Fe2PtNi (C2/m), (010) surface, 4.0 Å film by PBE → density of states within about 0.2 eV of the Fermi level 1.113 states/eV per atom, spin polarisation near the Fermi level -64.91 %, largest spin moment on one atom 2.967 μB
GaBNSb (R3m) by PBE → density of states within about 0.2 eV of the Fermi level 0.123 states/eV per atom
Zr2Zn, (100) film, about 8 Å thick, with Cu for the outermost Zn by PBE → density of states within about 0.2 eV of the Fermi level 1.201 states/eV per atom
AgAu2Zr5Hf (#42), (100) surface plane, 6.9 Å thick film by PBEsol → density of states within about 0.2 eV of the Fermi level 1.406 states/eV per atom
Ta3GeSi5 (#5), (001) surface plane, 19.9 Å thick film by PBE → density of states within about 0.2 eV of the Fermi level 0.540 states/eV per atom
Al2CuAg (#99), (110) surface plane, 7.9 Å thick film by LDA → density of states within about 0.2 eV of the Fermi level 0.386 states/eV per atom
MnCaSi (#129) by LDA → density of states within about 0.2 eV of the Fermi level 0.741 states/eV per atom, spin polarisation near the Fermi level 11.91 %, largest spin moment on one atom 1.714 μB [measured: ordered moment = 3.27 μB (powder, for Mn, neutron diffraction)]
CoTiSi (#62), (001) surface plane, 3.4 Å thick film by rev-vdW-DF2 → density of states within about 0.2 eV of the Fermi level 1.171 states/eV per atom
RuIr (P4/mmm), (110) surface, 3.8 Å film by PBE → density of states within about 0.2 eV of the Fermi level 1.901 states/eV per atom
PdCo2 (#71), (100) surface plane, 6.5 Å thick film by vdW-DF → density of states within about 0.2 eV of the Fermi level 1.067 states/eV per atom, spin polarisation near the Fermi level -71.02 %, largest spin moment on one atom 1.984 μB
L10 FeNi (#123), (101) surface plane, 12.3 Å thick film by revPBE → density of states within about 0.2 eV of the Fermi level 0.800 states/eV per atom, spin polarisation near the Fermi level -57.65 %, largest spin moment on one atom 2.827 μB
3R-TaS2 (#160), 2D sheet, layer count 4 by LDA → density of states within about 0.2 eV of the Fermi level 0.749 states/eV per atom
VO2, (100)-cut slab, thickness ~11 Å, Se replacing the outermost O atoms by vdW-DF-cx → density of states within about 0.2 eV of the Fermi level 0.463 states/eV per atom, spin polarisation near the Fermi level 83.29 %, largest spin moment on one atom 1.330 μB
CuAg (#166), (11-20) surface plane, 9.6 Å thick film by PBEsol → density of states within about 0.2 eV of the Fermi level 0.299 states/eV per atom
Zr, (111)-cut slab, thickness ~10 Å, Ta replacing the outermost Zr atoms by RPBE → density of states within about 0.2 eV of the Fermi level 1.837 states/eV per atom
W2VSi6 (#69), (001) surface plane, 6.8 Å thick film by RPBE → density of states within about 0.2 eV of the Fermi level 0.741 states/eV per atom
CuLaSb2 (#129), (100) surface plane, 8.7 Å thick film by r²SCAN+rVV10 → density of states within about 0.2 eV of the Fermi level 0.340 states/eV per atom
NiFeMn2 (#123), (110) surface plane, 4.0 Å thick film by PBEsol → density of states within about 0.2 eV of the Fermi level 0.861 states/eV per atom, largest spin moment on one atom 3.631 μB
hcp Pb by PBEsol → density of states within about 0.2 eV of the Fermi level 0.567 states/eV per atom, mean Fermi velocity 11.19 10⁵ m/s
MoW (#65), (010) surface plane, 13.5 Å thick film by PBE → density of states within about 0.2 eV of the Fermi level 0.682 states/eV per atom
TiHfN (#65), (010) surface plane, 7.5 Å thick film by PBEsol → density of states within about 0.2 eV of the Fermi level 0.934 states/eV per atom
Ti3CN2 (#139), (001) surface plane, 6.4 Å thick film by LDA → density of states within about 0.2 eV of the Fermi level 0.332 states/eV per atom
NiAs-type NiBi (P63/mmc), (10-10) surface, 14.5 Å film by PBE+rVV10L → density of states within about 0.2 eV of the Fermi level 0.791 states/eV per atom
AgAu (#59), (010) surface plane, 8.1 Å thick film by PBE+D3(BJ) (remark: doubtful) → density of states within about 0.2 eV of the Fermi level 0.322 states/eV per atom
rock-salt VC (Fm-3m), (001) surface, 12.5 Å film by PBEsol → density of states within about 0.2 eV of the Fermi level 0.550 states/eV per atom
B20 MnSi (#198), (001) surface plane, 4.5 Å thick film by LDA → density of states within about 0.2 eV of the Fermi level 0.686 states/eV per atom, spin polarisation near the Fermi level -31.49 %, largest spin moment on one atom 2.791 μB
NiGe, (100) film, about 8 Å thick, with Al for the outermost Ge by PBE → density of states within about 0.2 eV of the Fermi level 0.549 states/eV per atom
HgSnSeTe (#160), 2D sheet, layer count 4 by PBEsol+D3 → density of states within about 0.2 eV of the Fermi level 0.171 states/eV per atom
AlCu, (11-20) film, about 8 Å thick ({110} on the underlying cubic axes), with Pt for the outermost Cu by PBEsol (remark: doubtful) → density of states within about 0.2 eV of the Fermi level 0.348 states/eV per atom
MoN (#194), (11-20) surface plane, 5.7 Å thick film by vdW-DF-cx → density of states within about 0.2 eV of the Fermi level 0.591 states/eV per atom
delta-AuSn (P63/mmc), (11-20) surface, 4.3 Å film by PBE → density of states within about 0.2 eV of the Fermi level 0.439 states/eV per atom
CuTi (#187), (11-20) surface plane, 4.1 Å thick film by BLYP → density of states within about 0.2 eV of the Fermi level 1.324 states/eV per atom